Simulation summary

When the (010) surface of IrSi (P21/c) (20.5 Å film) is calculated with r²SCAN+SOC, the vacuum work function is 4.76 eV. Experimentally, IrSi (Pnma) has a work function of 5.08 eV (photoemission in UHV).

We ran rev-vdW-DF2 on the Al1 Nb2 Ta1 (1 1 0) surface (P4/mmm) (11.9 Å slab) and found that its vacuum work function is 5.04 eV.

We ran r²SCAN+SOC on the (110) surface of Ta3V2C5 (I4/mmm) (8.7 Å film) and found that its vacuum work function is 3.74 eV.

When the Al1 Ge1 Pt4 Sc2 (0 1 0) surface (Amm2) (5.3 Å slab) is calculated with GGA-PBEsol, the vacuum work function is 4.15 eV.

We ran BLYP on a (100) film of B1 Co2 Ge1 Y1 (ca. 7 Å thick, in the ordered crystal's own setting) and found that its vacuum work function is 3.11 eV.

We ran r²SCAN+SOC on the (0001) surface of NbIr3 (P63/mmc) (8.9 Å film) and found that its vacuum work function is 5.36 eV.

When the Ba1 Ni1 Sb1 (0 0 1) surface (P2$_{1}$3) (13.6 Å slab) is calculated with r²SCAN, the vacuum work function is 3.05 eV.

When the Ca1 Sr5 (0 1 0) surface (Pmmn) (12.5 Å slab) is calculated with GGA-PBEsol, the vacuum work function is 2.55 eV.

We ran HSE on a (11-20) film of Ga2 Ir2 Mg1 Sc1 (approx. thickness 9 Å, Al instead of the outermost Ga) and found that its vacuum work function is 4.48 eV.

When the Ba1 In2 Ir1 Pd1 (1 0 0) surface (P4/nmm) (7.0 Å slab) is calculated with r²SCAN, the vacuum work function is 3.62 eV.

We ran HSE12s+SOC on the (001) surface of MgZrSb (I4/mmm) (14.7 Å film) and found that its vacuum work function is 3.51 eV.

We ran r²SCAN on the Au5 Fe1 Pd6 (0 1 0) surface (Cmmm) (11.9 Å slab) and found that its vacuum work function is 5.17 eV.

When the Co2 Sn1 Zr2 (1 0 0) surface (Cmmm) (3.9 Å slab) is calculated with rev-vdW-DF2, the vacuum work function is 4.00 eV.

When the Al1 Mg1 Pt2 (1 0 0) surface (I4/mmm) (10.2 Å slab) is calculated with r²SCAN+rVV10, the vacuum work function is 4.56 eV.

When the (10-10) surface of Nb2RhAl3 (P63/mmc) (9.0 Å film) is calculated with HSE12, the vacuum work function is 3.86 eV.

We ran r²SCAN+SOC on the Ru1 Ta8 (1 1 0) surface (I4/mmm) (13.8 Å slab) and found that its vacuum work function is 4.88 eV.

When a neutral Br-site vacancy in a sheet of ZnBr$_{2}$ (zinc bromide) (periodic cell with 36 atoms) is calculated with HSE, the vacuum work function is 3.52 eV.

We ran HSEsol on the (110) surface of FeCo2Pt (P4mm) (5.6 Å film) and found that its vacuum work function is 4.79 eV.

We ran optB88-vdW on the Cu1 La1 Ni1 Y1 (1 1 0) surface (F$\bar{4}$3m) (9.8 Å slab) and found that its vacuum work function is 2.24 eV.

When a (010) film of Pd6Cu5Ge (about 13 Å thick (on the ordered crystal's own axes), with Ag for the outermost Cu) is calculated with r²SCAN, the vacuum work function is 4.64 eV.

When a (100) film of Mn1 Pt2 Zr1 (approximately 8 Å thick) is calculated with r²SCAN, the vacuum work function is 4.38 eV.

We ran r²SCAN on Sb substituting for Te (next to 1 Pt and 2 V) in a sheet of PtV2Te6 (1 in 18) and found that its vacuum work function is 5.14 eV.

When the Mo8 V3 (1 0 0) surface (C2/m) (4.7 Å slab) is calculated with DFT-LDA, the vacuum work function is 4.47 eV.

When a (100) film of YZrGe (about 8 Å thick (on the ordered crystal's own axes), with La for the outermost Y) is calculated with HSE, the vacuum work function is 3.10 eV.

We ran DFT-LDA on a (100) film of Co1 Rh2 Se6 (around 9 Å in thickness, indices relative to the ordered structure's axes, outermost Se exchanged for Te) and found that its vacuum work function is 4.76 eV.

We ran HSE12 on the (010) surface of ZrMnP (Pnma) (7.2 Å film) (remark: doubtful) and found that its vacuum work function is 3.83 eV.

We ran DFT-LDA on a sheet of Hf1 S6 V1 Zr1 (R3) (2 ML) and found that its vacuum work function is 6.09 eV.

When the Pr1 Rh2 Si2 (1 0 0) surface (I4/mmm) (4.0 Å slab) is calculated with PBEsol+U, the vacuum work function is 4.12 eV.

When the Ag2 Ca1 Ge1 Si1 (1 0 0) surface (I4mm) (8.5 Å slab) is calculated with GGA-PBEsol, the vacuum work function is 4.00 eV.

When the Mo2 Ta1 Ti1 (0 0 1) surface (Cmcm) (9.0 Å slab) is calculated with HSE, the vacuum work function is 4.72 eV.

We ran HSE12s on a (10-10) film of Ga1 Sc3 (approximately 11 Å thick) and found that its vacuum work function is 3.27 eV.

When the Rh1 Sn4 (1 0 0) surface (P4/nbm) (12.6 Å slab) is calculated with DFT-LDA, the vacuum work function is 4.33 eV.